Task: estimate the PBE result for Nb₃O₈W (P2/m) (under biaxial strain of +2% in the (001) plane).
Answer: cell volume per atom 12.0 Å3/atom

Q: What does LDA give for CuSbBr4 (P2/m)?
A: The cell volume per atom is 26.2 Å3/atom.

Task: estimate the PBEsol result for CsCl-type RuSi (Pm-3m) (-2% biaxial strain in the (001) plane).
Answer: cell volume per atom 12.0 Å3/atom

In the lab, InTe (Fm-3m) at ambient pressure shows a volume of 29.22 Å³/atom (diffraction).
Task: estimate the r2SCAN result for rock-salt indium monotelluride (P = 1 GPa).
Answer: cell volume per atom 29.6 Å3/atom

Task: estimate the PBE result for Cl₂CoP₂Ti₂ (Cm).
Answer: cell volume per atom 18.8 Å3/atom

Q: What does r2SCAN give for Pb₂SeTe (R-3m)?
A: The cell volume per atom is 32.1 Å3/atom.

Q: What does PET-OMAD-S+D3(BJ) (machine-learned potential) give for Cu2CaSnSe4 (I-42m) (remark: doubtful: it relaxed to a cell whose proportions differ from the given one's by over 8%)?
A: The cell volume per atom is 24.0 Å3/atom.

Q: What does PET-MAD-S 1.6 (machine-learned potential) give for AlAs₅GaIn₃ (Cm) (-1% uniaxial strain parallel to [010])?
A: The cell volume per atom is 25.9 Å3/atom.

Task: estimate the PBE result for N₂NbTa (Imm2).
Answer: cell volume per atom 10.9 Å3/atom

Task: estimate the PBE result for B₄Ni₄Tb (P4₂/n).
Answer: cell volume per atom 10.5 Å3/atom

Q: What does LDA give for Ge₂NbSi₂Ti₃ (Pmmm) (-1% uniaxial strain parallel to [001])?
A: The cell volume per atom is 14.9 Å3/atom.

Q: What does PBEsol give for Ba₃O₆Y₂ (I4/mmm)?
A: The cell volume per atom is 18.2 Å3/atom.

Q: What does PBEsol give for O₆PbSnSrTi (P4mm)?
A: The cell volume per atom is 12.8 Å3/atom.

Q: What does rev-vdW-DF2 give for B₅InN₄P₂ (Cm)?
A: The cell volume per atom is 12.2 Å3/atom.

Q: What does LDA give for IrPtS₂Te₂ (Cm)?
A: The cell volume per atom is 19.8 Å3/atom.

Task: estimate the PET-OMAD-S (machine-learned potential) result for NbP₂Ta (P-6m2) (-2% uniaxial strain parallel to [1-100]).
Answer: cell volume per atom 15.4 Å3/atom

Task: estimate the r2SCAN result for 2H-GeSi.
Answer: cell volume per atom 21.4 Å3/atom

Q: What does PET-MAD-S 1.6 (machine-learned potential) give for Au4SnSb (R3) (at 8 GPa)?
A: The cell volume per atom is 19.2 Å3/atom.

Q: What does PET-OMAD-S (machine-learned potential) give for PbSi3C3Sn (Pmm2)?
A: The cell volume per atom is 15.0 Å3/atom.

Task: estimate the SevenNet-l3i5 (machine-learned potential) result for In2Ga3Sb5 (R3m) (+1% biaxial strain in the (0001) plane).
Answer: cell volume per atom 33.1 Å3/atom

Q: What does PET-MAD-S 1.6 (machine-learned potential) give for SeTe (C2) (C2-ordered, unlike-pair fraction 100%)?
A: The cell volume per atom is 32.6 Å3/atom.

Task: estimate the PET-OMat-S (machine-learned potential) result for Ca₃Ga₈ (Immm) (under biaxial strain of +1% in the (001) plane).
Answer: cell volume per atom 22.5 Å3/atom

Q: What does CHGNet 0.3.0+D3(BJ) (machine-learned potential) give for 1T-hafnium diselenide (P-3m1) (under biaxial strain of -1.5% in the (0001) plane)?
A: The cell volume per atom is 23.5 Å3/atom.

Task: estimate the PBEsol result for Cr₂O₆V (P4₂/mnm).
Answer: cell volume per atom 9.4 Å3/atom